Computed values

Task: estimate the HSE06@PBE result for a two-dimensional structure of thallium bromide (strained +0.8% along both in-plane axes).
Answer: computed band gap 3.8 eV

Task: estimate the GFN1-xTB (tight binding) result for B2NP (space group P3m1) (at 4 GPa).
Answer: density of states within about 0.4 eV of the Fermi level 0.197 states/eV per atom

Q: What does SevenNet-0 (machine-learned potential) give for TiTaNb$_{2}$Co$_{8}$ intermetallic (space group P3m1, #156)?
A: The volume is 13 Å³/atom.

Q: What does PET-MAD-S 1.6 (machine-learned potential) give for Na$_{2}$AuClBr$_{2}$ (space group P3m1, #156)?
A: The lowest optical phonon at the zone centre (negative if imaginary) is -54.64 cm⁻¹.

Q: What does PBE give for tungsten trioxide (space group P1, #1) ((001) in-plane biaxial strain of -2.25%, no out-of-plane cell relaxation)?
A: The energy relative to the unstrained cell is 11.01 meV/atom and the mean in-plane stress, positive in tension is -4.565 GPa.

Task: estimate the PBE+D3 result for the lead mercury sulfide PbHg$_{4}$S$_{5}$ (space group Imm2, #44) (biaxially strained by +1% in the (100) plane).
Answer: hole mass (harmonic mean over directions) 1.619 m_e

Task: estimate the r2SCAN result for the hafnium zirconium nitride HfZrN$_{2}$ (space group P-6m2, #187) ((10-10) in-plane biaxial strain of +2.25%, no out-of-plane cell relaxation).
Answer: density of states within about 0.2 eV of the Fermi level 0.270 states/eV per atom

Q: What does PBE give for the hafnium zirconium carbide HfZr$_{2}$C$_{3}$ (space group P-3m1, #164)?
A: The density is 8.524 g/cm³, the mean distance to the nearest neighbour is 2.340 Å, the lattice constant a is 3.316 Å, the lattice constant c is 8.120 Å and the mean distance from the Zr site to its 6 nearest neighbours is 2.352 Å.

Task: estimate the PBEsol result for Fe$_{3}$Pt$_{2}$Mn intermetallic (space group P4/mmm, #123) (remark: doubtful).
Answer: density of states within about 0.2 eV of the Fermi level 0.830 states/eV per atom and spin polarisation near the Fermi level 23.30 %

Task: estimate the MS2 result for Pb$_{3}$Si$_{2}$C$_{3}$ (space group Amm2, #38).
Answer: density of states within about 0.2 eV of the Fermi level 0.406 states/eV per atom

Task: estimate the r2SCAN result for TiAl$_{2}$ intermetallic (space group Cmmm, #65) (with the lattice vectors of MoAl$_{2}$).
Answer: density of states within about 0.2 eV of the Fermi level 0.482 states/eV per atom

Task: estimate the PET-MAD-S 1.6 (machine-learned potential) result for the lead germanide Pb$_{3}$Ge$_{7}$ (space group Cm, #8).
Answer: bulk modulus 48 GPa

Task: estimate the r2SCAN result for Ag$_{3}$AsO$_{3}$ (space group R3c, #161).
Answer: computed band gap 2.2 eV

Q: What does PBEsol give for GeSiCSn (space group R3m, #160)?
A: The lattice constant a is 3.725 Å, the lattice constant c is 18.36 Å, the density is 5.226 g/cm³, the mean distance to the nearest neighbour is 2.094 Å, the shortest distance from Si to its first shell of neighbours is 1.890 Å and the longest distance from Si to its first shell of neighbours is 1.890 Å.

Task: estimate the PBE+D3(BJ) result for AsPF$_{10}$ (space group P-1, #2).
Answer: mean electron effective mass 1.55 m_e

Task: estimate the LDA result for Zn2SSe (space group R-3m).
Answer: formation energy -0.5 eV/atom

Q: What does SevenNet-l3i5 (machine-learned potential) give for InAlPSb (space group R3m) (+2% biaxial strain in the (0001) plane, other dimensions held) (remark: without LO-TO splitting)?
A: The highest zone-center phonon frequency is 401 cm-1.

Task: estimate the PET-OMAD-S (machine-learned potential) result for cubic BaZrO3 (space group Pm-3m) (+1.6% uniaxial strain along [111]).
Answer: energy relative to the unstrained cell 2.366 meV/atom and uniaxial stress, positive in tension 3.227 GPa

Task: estimate the PET-MAD-S 1.6 (machine-learned potential) result for PbZnSSe (space group P3m1).
Answer: shear modulus (Hill average) 10.01 GPa, Young's modulus (Hill average) 25.87 GPa, elastic constant C11 82.04 GPa, elastic constant C12 24.81 GPa, elastic constant C13 4.35 GPa and elastic constant C33 16.28 GPa

Q: What does PBE give for 4H-silicon carbide (biaxially strained by -1% in the (0001) plane) (remark: without LO-TO splitting)?
A: The highest zone-center phonon frequency is 904 cm-1.
As measured, unstrained SiC (3-layer polytype, F-43m) has a highest zone-centre phonon of 795 cm⁻¹ (Raman).

Task: estimate the r2SCAN result for the scandium indium nitride Sc$_{3}$InN$_{4}$ (space group Pm-3m, #221).
Answer: computed smallest direct gap 1.110 eV

Task: estimate the PBEsol result for alpha-LiFeO2-type lithium indium oxide (biaxially strained by -1.2% in the (001) plane).
Answer: strain normal to the (001) plane 2.151 %

Task: estimate the PET-MAD-S 1.6 (machine-learned potential) result for the hafnium titanium niobium nitride HfTiNbN$_{3}$ (space group Imm2, #44).
Answer: volume 11 Å³/atom

Task: estimate the r2SCAN result for the cobalt nickel silicide Co$_{2}$NiSi$_{6}$ (space group I4/mmm, #139).
Answer: density of states within about 0.2 eV of the Fermi level 0.223 states/eV per atom